DFT results

Sn [Cmcm], +1.5% biaxial strain in the (001) plane by DFT (r2SCAN) => average volume per atom 38.9 Å^3/atom [measured: unstrained Sn (I41/amd): volume 27.05 Å³/atom (diffraction)]
Ta2MoS4Se2 [P-6m2] by r2SCAN+rVV10 => average volume per atom 20.5 Å^3/atom
BaTi2AlO6 [Cm] by DFT (PBEsol) => average volume per atom 11.0 Å^3/atom
Mn4P3 [C2/m], at 6 GPa by DFT (PBEsol) => average volume per atom 11.0 Å^3/atom